Simulation summary

1. alpha-MgCl2 (R-3m), sheet, 2 layers: LDA calculated band gap 5.61 eV; vs measured: bulk MgCl2 (R-3m): band gap = 7.5 eV (estimated from Cl K X-ray emission and absorption spectra)